Calculated properties

At the Boltzmann equation in PET-MAD, on a structure that the potential relaxed and DFT didn't level, YOBr in R-3m (temperature: 300) shows an average phonon thermal conductivity at 300 K from Boltzmann transport with an ML potential of 10.11 W m-1 K-1, a MLIP-BTE average κ_lat at 300 K with no isotope scattering of 10.21 W m-1 K-1, a MLIP-predicted mean relative line width of the phonon modes at 300 K from the Peierls-Boltzmann equation of 1.4 %, a coherence fraction κC/κL at 300 K (MLIP, BTE) of 1 %, a four-phonon scattering fraction for heat-carrying phonons at 300 K (BTE, MLIP) of 6 % and a phonon MFP at 50% of cumulative κL at 300 K from the Boltzmann transport equation with an MLIP of 59.9 nm.
According to r²SCAN, Sn2Ni2La in P4/nmm, No. 129 has a transport spin polarization (negative if minority spins dominate) of 0.0 %, a lowest plasma frequency ωp along any direction of 3.75 eV, a largest plasma energy ħω_p along any direction of 4.57 eV, a resistivity–mean free path product of 13.3 10⁻¹⁶ Ω m², a ρ0λ along the optimal transport axis of 11.7 10⁻¹⁶ Ω m² and a ρ × λ (worst-case axis) of 18.6 10⁻¹⁶ Ω m².
At the r2SCAN+rVV10, for the best-conducting or the mean polarisation level, TlK2Te6 in I4/mmm, No. 139 (remark: above a zero of ε1 at 4.10 eV that is too damped to count) shows an Epl of the lowest plasmon mode (best-conducting or average polarization) of 11.95 eV.
According to r²SCAN, Y3RbS4 in R-3m, No. 166 has an atomic volume of 24.0 Å3/atom.
According to PBE0, Ga2SiO5 in P-1, No. 2 has a calculated minimum direct band gap of 6.42 eV and a density ρ of 5.11 g/cm^3.
At the r²SCAN level, ZnAcAsO in P4/nmm, No. 129 shows an atomic volume of 20.4 Å3/atom.
According to r²SCAN, AlCaSi3 in P3m1, No. 156 (wavelength: 200, thickness: 10) has a CIELAB yellow-blue coordinate b* of -2, a C* of 3, a solar absorptance of a flat surface of 48 %, a light transmittance τv of a layer of thickness 10 nm under daylight illumination of 28 %, a width of the photon-energy range with indefinite permittivity of 0.36 eV and a reflectance contrast between polarisations at 200 nm of 1 points.
At the r2SCAN+U level, Ga2Mn2O7 in Fd-3m, No. 227 shows an electron effective mass m* of 0.39 m₀.
According to r²SCAN, CuTlTe in Pnma, No. 62 (temperature: 300, doping: 20) has a Nv*K* for electrons (n = 10²⁰ cm⁻³, T = 300 K) of 1.8, an n-type PF_best/PF_worst at 300 K and the optimal doping for the best axis of 1.9, a complexity factor (p-type, 10²⁰ carriers/cm³, 300 K) of 1.7, a thermoelectric power factor (PF) anisotropy ratio, best/worst axis, with hole doping optimised for the best axis (T = 300 K) of 3.8 and a dual-sign Seebeck coefficient at 300 K of -30 μV/K.
At the r²SCAN level, AlRbO2 in I-42d, No. 122 shows a calculated minimum direct band gap of 4.75 eV.
According to r²SCAN, LaBeO4B in P3, No. 143 has a magnetization M of 0.00 μB/atom.
At the r2SCAN+rVV10 level, HgYRbS3 in P2_1/m, No. 11 shows a calculated minimum direct band gap of 2.18 eV.
At the DD-RSH-CAM with spin-orbit coupling level, Cs3KHBr5 in P63/m shows an offset of the lowest direct gap above the band gap calculated with DD-RSH-CAM of 0.00 eV.
According to HSE, LiFeO2 in Fd-3m has a largest site-resolved magnetic moment of 4.04 Bohr magnetons, a magnetization of 1.61 T and a min(E_non-FM) − EFM of 22 meV per magnetic atom. In the lab, LiFeO2 (tetragonal, I41/amd) shows an ordered moment of 4.5 μB (for Fe, 77 K).
According to r2SCAN+rVV10, HgBaS2 in R-3m, No. 166 has an atomic volume of 38.2 Å3/atom. Experiment gives HgBaS2 (Pmc21) a volume of 27.86 Å³/atom (296 K, diffraction).
At the r²SCAN level, CaI3SCN in P2_1/m, No. 11 shows an ε∞ of 3.93.